First-principles data

Within GFN1-xTB (tight binding), SnGeC14 [P-4m2] (-0.5% (001) biaxial strain) is found to have a ΔE vs. the undeformed cell of 0.765 meV/atom and an average in-plane normal stress (+ tensile, − compressive) of -3.359 GPa.
Within PET-OMat-S (machine-learned potential), marcasite FeS2 [Pnnm] (+3% biaxial strain in the (001) plane, other dimensions held) is found to have a ΔE vs. the undeformed cell of 24.07 meV/atom and an average in-plane normal stress (+ tensile, − compressive) of 8.582 GPa.
Within PBE, Pt2SnSi [Pmn21] (+2% (001) biaxial strain) is found to have a computed E_g of 0.00 eV.
Within PBE, Ba2TiSnO6 [P4/mmm] (-3% biaxial strain in the (001) plane, other dimensions held) is found to have an average nearest-neighbor distance of 2.148 Å, a minimum first-shell distance around Ba of 2.814 Å and a distance from barium to the furthest atom in its first coordination sphere of 2.867 Å.
Within PBEsol, InGa5N6 [P31m] (-1% biaxial strain in the (10-10) plane) is found to have a c-axis lattice parameter of 5.212 Å, a density of 6.411 g cm⁻³, an average nearest-neighbor distance of 1.948 Å, a minimum first-shell distance around Ga of 1.917 Å, a distance from gallium to the furthest atom in its first coordination sphere of 1.970 Å and a lattice strain perpendicular to the (10-10) planes of 0.718 %.
Within PBEsol, MgZnO2 [C2/m] is found to have a static dielectric constant of 16.1.
Within PBE, Fe14CoNi [Cmmm] (-1.5% (001) biaxial strain) is found to have a total magnetic moment per atom of 2.26 μ_B/atom.
Within revPBE, AuAl [Fd-3m] is found to have a DOS near E_F (about ±0.2 eV) of 0.498 states/eV per atom and a Fermi-surface average of v_F of 8.748 10⁵ m/s.
A sheet of SnSe (on the lattice of GeSe) was studied in HSE06, where its computed E_g equals 1.44 eV.
Within vdW-DF, KSrHfBiO6 [F-43m] is found to have a computed direct gap E_g,dir of 1.170 eV.
Within PBE, LaNi6Si4 [P-6m2] is found to have a formation energy of -0.64 eV per atom.
ilmenite-type magnesium metastannate [R-3] (P = 5 GPa) was studied in LDA, where its computed E_g equals 2.97 eV. When MgSnO3 (phase not stated) is measured, the optical gap is 3.38 eV (film, direct allowed, spray-deposited from 1:1 Mg:Sn solution, annealed at 500 C, Tauc plot).
Within Tersoff (force field), Ge3Si13 [Cm] (-0.8% (001) biaxial strain) is found to have a ΔE vs. the undeformed cell of 1.385 meV/atom and an average in-plane normal stress (+ tensile, − compressive) of -1.373 GPa.
rock-salt indium(III) nitride (in the ZrN lattice) was studied in SevenNet-l3i5 (machine-learned potential) (remark: without LO-TO splitting), where its highest phonon wavenumber at q = 0 (without LO–TO splitting) equals 329 cm^-1. Measurements on InN (F-43m) find a highest zone-centre phonon of 457 cm⁻¹ (film, Raman scattering).
ScAlN2 [P3m1] was studied in PBEsol, where its V/N equals 12.2 Å^3/atom.
Within GFN1-xTB (tight binding), NbW2MoS8 [P3m1] (-0.5% (0001) biaxial strain) (remark: doubtful: it relaxed to a cell whose proportions differ from the given one's by over 8%) is found to have a V/N of 16.9 Å^3/atom.
Within PW91, a free-standing 2D crystal of Sn2NBr (uniaxial ΔL/L_0 = +1.6% along the in-plane direction orthogonal to a shortest lattice vector) is found to have an ionization potential of 5.51 eV.
MgCd2Zn3O6 [C222] (+0.5% (010) biaxial strain) was studied in PBE, where its distance from zinc to the furthest atom in its first coordination sphere equals 2.033 Å and its lattice strain perpendicular to the (010) planes equals -0.773 %.
Within PET-OMat-S (machine-learned potential), LaPd2Si3 [P6/mmm] is found to have a bulk modulus B_0 of 108 GPa.
AuGaTe2 [C2/m] was studied in PBE, where its formation energy equals -0.12 eV per atom.
Within HSEsol, HfSiC2 [P3m1] is found to have a computed direct gap E_g,dir of 1.899 eV.
zinc(II) oxide (ZnO) [P63/mmc] was studied in GW (G₀W₀@PBE), where its computed direct gap E_g,dir equals 1.913 eV. In the lab, ZnO (P63mc) shows a band gap of 3.34 eV.
Within PET-OMat-S (machine-learned potential), ZrNbN2 [P4/mmm] is found to have a V/N of 11.6 Å^3/atom.
Ag5CuSn2 [Pmm2] was studied in MACE-MPA-0 (machine-learned potential), where its lowest zone-center optical phonon frequency (negative if imaginary) equals 46.33 cm^-1.
Within r2SCAN, a sheet of Ge2S3Se (on the lattice of Sn2S3Se) (remark: doubtful) is found to have an ionization potential of 6.98 eV.
Within AM05, PbSi2Ge3 [I-4m2] (remark: doubtful) is found to have a DOS near E_F (about ±0.2 eV) of 0.055 states/eV per atom.
Within PBE, Al2H3P3O9 [P63/m] is found to have a V/N of 11.8 Å^3/atom. As measured, Al2H3P3O9 (P63/m) has a volume of 11.26 Å³/atom (291 K, diffraction).
Within AM05, ZrMo5N6 [C2/m] (on the lattice of ZrTi5N6) is found to have a DOS near E_F (about ±0.4 eV) of 0.516 states/eV per atom.
AgCuNiSn [Pmm2] (+3% uniaxial deformation along [001], cell otherwise fixed) was studied in PBE, where its DOS near E_F (about ±0.2 eV) equals 0.439 states/eV per atom, its ΔE vs. the undeformed cell equals 5.013 meV/atom and its uniaxial stress σ (positive in tension) equals 3.424 GPa.
Within PBEsol, MgZnAl4O8 [F-43m] (+2.4% biaxial strain in the (001) plane) is found to have a computed E_g of 4.14 eV.
Pd2Ag [Cmcm] (P = 8 GPa) was studied in PW91, where its DOS near E_F (about ±0.2 eV) equals 0.853 states/eV per atom.
InGaPSb [Pmm2] (-2.4% biaxial strain in the (001) plane) was studied in PBE, where its distance from antimony to the furthest atom in its first coordination sphere equals 2.788 Å and its lattice strain perpendicular to the (001) planes equals 2.182 %.